Simulation summary

BaRhCu2 [#160], Cs substitutional on Ba, 1 in 8 by HSE06 hybrid DFT -> substitutional energy 1.83 eV
TaBi6O12 [#148], neutral He interstitial, 38-atom cell by r²SCAN+SOC (remark: doubtful: the cells may differ in a second way, such as a distortion that only some of them made, so their differences needn't come from the stated change) -> DOS near EF (about ±0.4 eV) 0.025 states/eV per atom
CdAs2(100) [#14], 9.6 Å film by TASK -> EA 2.97 eV
RbKMnF6 [#216] by r2SCAN meta-GGA -> largest on-site spin moment 2.573 Bohr magnetons
post-titanite CaGe2O5, Cd substitutional on Ca, 1 in 4 by DFT-LDA (remark: doubtful: it includes the strain energy of another functional's geometry) -> substitutional energy 4.99 eV
La3BiSe2(10-10) [#164], 3.8 Å film by DFT-LDA (remark: doubtful: it includes the strain energy of another functional's geometry) -> surface energy 1.06 J m-2
MoPd3(11-20) [#166], 11.0 Å film by DFT (PBEsol) -> DOS near EF (about ±0.2 eV) 1.000 states/eV per atom
TaNbMo5P7 [P3m1], As substituting for P (site 2 of 7), 1 in 21 by DFT (PBEsol) -> DOS near EF (about ±0.4 eV) 0.424 states/eV per atom
Sc3Pd2Ni [P-3m1], (10-10) surface, 11.8 Å film by r2SCAN meta-GGA -> nearest-neighbor distance averaged over all atoms 2.675 angstrom, separation of the film's two opposite outermost atomic planes 10.53 angstrom, minimum interatomic distance 2.503 angstrom
La2Fe3 [P-3m1], (10-10) surface, 3.5 Å film by DFT (PBEsol) -> nearest-neighbor distance averaged over all atoms 2.385 angstrom, separation of the film's two opposite outermost atomic planes 2.511 angstrom, minimum interatomic distance 2.377 angstrom
CsCl-type SmTl by r2SCAN meta-GGA -> volume per atom 30.4 Å³ per atom [measured: volume = 28.09 Å³/atom (diffraction)]
CoFe [#99], neutral Co-on-Fe antisite (site 2 of 4), 32-atom cell by r2SCAN meta-GGA -> DOS near EF (about ±0.4 eV) 0.528 states/eV per atom, spin polarisation of the electronic states near the Fermi level -52.07 %, net spin magnetization integrated over the cell 75.13 Bohr magnetons, largest on-site spin moment 3.081 Bohr magnetons
Ti2AlN MAX phase, Bi substitutional on Ti, 1 in 16 by N12 -> substitutional energy 4.86 eV
Ca2Pt2In3Sn [Cm] by r²SCAN+SOC -> DOS near EF (about ±0.4 eV) 0.346 states/eV per atom
TiPt8, slab model of the (100) surface, about 8 Å thick, with Rh for the outermost Pt by DFT (PBEsol) -> work function 4.56 eV
LiCu2TaSe4 [#111], W substitutional on Ta, 1 in 4 by r2SCAN meta-GGA -> cell length a 5.647 angstrom, cell length c 6.239 angstrom, average distance from the dopant site to its 4 nearest neighbors 2.412 angstrom, change in cell volume per atom -0.703 %
UPt(11-20) [#166], 7.1 Å film by DFT-LDA -> total magnetic moment per atom 0.71 μB/atom
NbIr4Al5 [#123], Cd substitutional on Al (site 3 of 3), 1 in 20 by DFT (PBEsol) -> DOS near EF (about ±0.4 eV) 0.258 states/eV per atom
Sr4IrO6 [#167], Sn substitutional on Ir, 1 in 4 by r2SCAN meta-GGA -> cell length a 9.792 angstrom, cell length c 11.89 angstrom, average distance from the dopant site to its 6 nearest neighbors 2.098 angstrom, change in cell volume per atom 1.199 %
Mg4Au3In(10-10) [#166], 6.8 Å film by vdW-DF-C09 (remark: doubtful: the cells may differ in a second way, such as a distortion that only some of them made, so their differences needn't come from the stated change) -> work function 3.72 eV
MgY4In3(100) [#139], 13.1 Å film by PET-MAD-S 1.6 (machine-learned potential) -> surface energy 1.00 J m-2
ordered Rb0.5K1.5NaAs [#156] by DFT (PBEsol) -> lowest q = 0 optical phonon frequency ν_opt (minus sign if imaginary) 49.62 cm⁻¹
Ba2SnBi2(100) [#127], 16.8 Å film by r²SCAN+SOC -> DOS near EF (about ±0.2 eV) 0.377 states/eV per atom
La6Cu3Zn10In2Ga9 [P1], middle pair by DFT (PBEsol) (remark: doubtful) -> energy of the pair relative to the two isolated defects 0.201 eV
Sr2PtPd3Al4 [#115] by DFT (PBEsol) -> DOS near EF (about ±0.4 eV) 0.499 states/eV per atom
Cd6SSe4Te [C2] by HSE06 hybrid DFT -> theoretical Eg^dir 1.462 eV
Ti2CSb [R-3m], N substituting for C, 1 in 7 by DFT (PBEsol) -> substitutional energy -1.80 eV
Mn2Sn3O8 [C2/m], (110) surface, 10.5 Å film by WC -> largest on-site spin moment 4.609 Bohr magnetons
Pt3Ag2(10-10) [#164], 9.5 Å film by PET-MAD-S 1.6 (machine-learned potential) -> surface energy 1.69 J m-2
Ca2ZnNBi [#11] by DFT (PBEsol) -> formation energy -0.73 eV per atom
Te2As2Se [#166] by LAK (remark: doubtful: it includes the strain energy of another functional's geometry) -> formation energy 0.12 eV per atom
NiCl2 [P63mc], Te substituting for Cl (site 2 of 2), 1 in 16 by PET-OMat-S (machine-learned potential) (remark: doubtful: it includes the strain energy of another functional's geometry) -> substitutional energy 1.82 eV